- ordered SnSe0.5Te0.5 [Cm, no. 8], -0.75% axial strain in the [001] direction: DFT (PBEsol) maximum first-shell bond length around tellurium 3.224 Å, mean strain normal to the load axis 0.234 %
- ordered Ge0.25Si0.75O2 [C2, no. 5], -2.4% axial strain in the [010] direction: rigid-ion Morse (force field) atomic volume 14 Å3/atom
- B2 ZrRu, 5 GPa: DFT (PBEsol) atomic volume 16 Å3/atom [experimental value: ZrRu (Pm-3m) at ambient pressure: volume = 17.21 Å³/atom (diffraction)]
- HfZrNbN3 [P3m1, no. 156]: PET-OMat-S (machine-learned potential) min. optical phonon freq. at Γ (imag. as negative) 113.9 cm^-1
- fluorite-type cobalt disilicide, -2.25% biaxial strain in (111), no Poisson relaxation: AM05 N(E) within ~0.2 eV of E_F 0.319 states/eV per atom, Fermi velocity averaged over the Fermi surface 7.824 10⁵ m/s
- ZrSi7C8 [Pm, no. 6]: r2SCAN meta-GGA atomic volume 11 Å3/atom
- RbAuO2 [Cmcm, no. 63], +1.6% equibiaxial strain in (001): DFT (PBEsol) atomic volume 22 Å3/atom [experimental value: unstrained RbAuO2 (Cmcm): volume = 20.89 Å³/atom (diffraction)]
- LaPt3Ga2 [P6/mmm], +2% biaxial strain in the (0001) plane: MACE-MPA-0 (machine-learned potential) E_strain 9.877 meV/atom, mean in-plane stress σ_∥ (positive = tensile) 4.043 GPa